First-principles data

[WC] rhombohedral LaPdNiZn in R3m, rhombohedral: density of states within about 0.2 eV of the Fermi level = 0.493 states/eV per atom, mean Fermi velocity = 4.401 10⁵ m/s
[DFT-LDA] tetragonal Mo2RhNi in P4/mmm, tetragonal: density of states within about 0.2 eV of the Fermi level = 0.843 states/eV per atom, mean Fermi velocity = 3.529 10⁵ m/s
[r2SCAN meta-GGA] tetragonal BaNi2P2 in I4/mmm, tetragonal, (001) biaxial strain, ε = +3.6%: density of states within about 0.2 eV of the Fermi level = 0.654 states/eV per atom, energy relative to the unstrained cell = 16.93 meV/atom, mean in-plane stress, positive in tension = 4.294 GPa
[HSE06 hybrid DFT] tetragonal Sr2IrGaN in P4/mmm, tetragonal: density of states within about 0.2 eV of the Fermi level = 0.504 states/eV per atom
[SCAN] C15 NbCo2 in Fd-3m, cubic: density of states within about 0.2 eV of the Fermi level = 1.460 states/eV per atom
[TM] Hf5Cd in P4/mmm: density of states within about 0.2 eV of the Fermi level = 1.126 states/eV per atom
[GGA-PBEsol] tetragonal Rh4PtAl5 in P4/mmm, tetragonal: density of states within about 0.2 eV of the Fermi level = 0.289 states/eV per atom, shear modulus (Hill average) = 86.73 GPa, Young's modulus (Hill average) = 228.7 GPa, elastic constant C11 = 312.3 GPa, elastic constant C12 = 146.2 GPa, elastic constant C13 = 177.8 GPa
[HSE06 hybrid DFT] ZrNbMo2N4 in Pmm2: density of states within about 0.2 eV of the Fermi level = 0.179 states/eV per atom
[GGA-PBEsol] orthorhombic Mg5Y in Cmmm, orthorhombic, [001], [100] shear strain component = +3.6%: density of states within about 0.2 eV of the Fermi level = 0.604 states/eV per atom, energy relative to the unstrained cell = 3.148 meV/atom, shear stress = 1.190 GPa
[PBEsol+SOC] L21 Co2FeAl, -3% biaxial strain in (001), no Poisson relaxation: density of states within about 0.2 eV of the Fermi level = 0.356 states/eV per atom, largest spin moment on one atom = 2.634 μB, largest orbital moment on one atom, in size = 0.048 μB; vs expt.: CoFe0.5Al0.5 (Pm-3m): ordered moment 2.68 μB (film, 10 nm, for Fe, 300 K, XMCD sum rules)
[rMGGAC] rhombohedral La2Rh in R-3m, rhombohedral: density of states within about 0.2 eV of the Fermi level = 1.038 states/eV per atom, mean Fermi velocity = 3.401 10⁵ m/s
[GGA-PBEsol] orthorhombic VCu in Cmmm, orthorhombic, at the lattice parameters of VIr: density of states within about 0.2 eV of the Fermi level = 1.350 states/eV per atom, mean Fermi velocity = 1.861 10⁵ m/s, Drude plasma energy (mean over directions) = 3.522 eV, resistivity times mean free path, ρλ (mean over directions) = 9.648 10⁻¹⁶ Ω m²
[HSE06 hybrid DFT] tetragonal AuInSn2 in P4mm, tetragonal (remark: doubtful: it relaxed to a cell whose proportions differ from the given one's by over 8%): density of states within about 0.2 eV of the Fermi level = 0.398 states/eV per atom, mean Fermi velocity = 10.20 10⁵ m/s
[GGA-PBEsol] trigonal HfV3Ga2C2 in P3m1, trigonal, at the lattice parameters of HfV3Al2C2: density of states within about 0.2 eV of the Fermi level = 0.488 states/eV per atom
[WC] tetragonal TiCuAu in I4mm, tetragonal: density of states within about 0.2 eV of the Fermi level = 0.624 states/eV per atom, mean Fermi velocity = 1.946 10⁵ m/s, spin polarisation near the Fermi level = 14.05 %, largest spin moment on one atom = 0.224 μB
[r2SCAN meta-GGA] Pb3Be2S5 in R-3m: density of states within about 0.2 eV of the Fermi level = 0.067 states/eV per atom
[r2SCAN meta-GGA] tetragonal Hf2IrAg in P4/mmm, tetragonal: density of states within about 0.2 eV of the Fermi level = 0.659 states/eV per atom, mean Fermi velocity = 3.986 10⁵ m/s
[HISS+SOC] monoclinic Mo2ReSSe5 in Cm, monoclinic, (001) biaxial strain, ε = -2.4%: density of states within about 0.2 eV of the Fermi level = 0.355 states/eV per atom
[r²SCAN+rVV10] NbNiSn in F-43m: density of states within about 0.2 eV of the Fermi level = 1.128 states/eV per atom, mean Fermi velocity = 2.438 10⁵ m/s
[HSE06 hybrid DFT] LaAuZn3 in I4mm, on the lattice of SrAuZn3: density of states within about 0.2 eV of the Fermi level = 0.550 states/eV per atom
[HSE06 hybrid DFT] rhombohedral Nb2GaAl3 in R-3m, rhombohedral: density of states within about 0.2 eV of the Fermi level = 0.479 states/eV per atom
[GGA-PBEsol] monoclinic La2Ag2O5 in C2/m, monoclinic, at a pressure of 4 GPa: density of states within about 0.2 eV of the Fermi level = 0.277 states/eV per atom
[HSE06 hybrid DFT] In4SnS3 in I4/mmm: density of states within about 0.2 eV of the Fermi level = 0.228 states/eV per atom
[optB88-vdW] orthorhombic MoCo in Pmma, orthorhombic: density of states within about 0.2 eV of the Fermi level = 0.950 states/eV per atom, mean Fermi velocity = 3.770 10⁵ m/s